PET-MAD-S 1.6 (machine-learned potential) gives BaHN (space group Pnma) (remark: without LO-TO splitting) a highest phonon wavenumber at q = 0 (without LO–TO splitting) of 3208 cm^-1.
LDA gives Ba2AlTaO6 (space group Fm-3m) (remark: without LO-TO splitting) a highest phonon wavenumber at q = 0 (without LO–TO splitting) of 793 cm^-1.
r²SCAN gives MoPt3 (space group Pm-3m) (using the CrPt3 cell parameters) (remark: without LO-TO splitting) a highest phonon wavenumber at q = 0 (without LO–TO splitting) of 193 cm^-1.
HSE gives Sc3Sb2S (space group Immm) (using the Sc3As2S cell parameters) (remark: without LO-TO splitting) a highest phonon wavenumber at q = 0 (without LO–TO splitting) of 357 cm^-1.
GGA-PBEsol predicts that Rb5AuI4 (space group I4/mmm) (remark: without LO-TO splitting) has a highest phonon wavenumber at q = 0 (without LO–TO splitting) of 90 cm^-1.
GGA-PBEsol predicts that In5N4P (space group R3m) (remark: without LO-TO splitting) has a highest phonon wavenumber at q = 0 (without LO–TO splitting) of 555 cm^-1.
In the lab, Sc2O3 (Ia-3) shows a highest zone-centre phonon of 669 cm⁻¹ (powder, Raman). GGA-PBEsol predicts that Sc2O3 (space group C2/m) (remark: without LO-TO splitting) has a highest phonon wavenumber at q = 0 (without LO–TO splitting) of 665 cm^-1.
PET-OMat-S (machine-learned potential) predicts that CaPdIn5 (space group P4/mmm) (remark: without LO-TO splitting) has a highest phonon wavenumber at q = 0 (without LO–TO splitting) of 179 cm^-1.
EAM (force field) predicts that MgTi5 (space group P-6m2) (pressurized to 10 GPa) (remark: without LO-TO splitting) has a highest phonon wavenumber at q = 0 (without LO–TO splitting) of 363 cm^-1.
PET-OMat-S (machine-learned potential) predicts that AgZn2AlO4 (space group I-42m) (remark: without LO-TO splitting) has a highest phonon wavenumber at q = 0 (without LO–TO splitting) of 699 cm^-1.
PET-OMat-S (machine-learned potential) predicts that CdCo3Al2 (space group P4/mmm) (remark: without LO-TO splitting) has a highest phonon wavenumber at q = 0 (without LO–TO splitting) of 371 cm^-1.
MACE-MPA-0 (machine-learned potential) gives Sn3SiGe4 (space group Amm2) ((100) plane strained biaxially by -0.5%) (remark: without LO-TO splitting) a highest phonon wavenumber at q = 0 (without LO–TO splitting) of 301 cm^-1.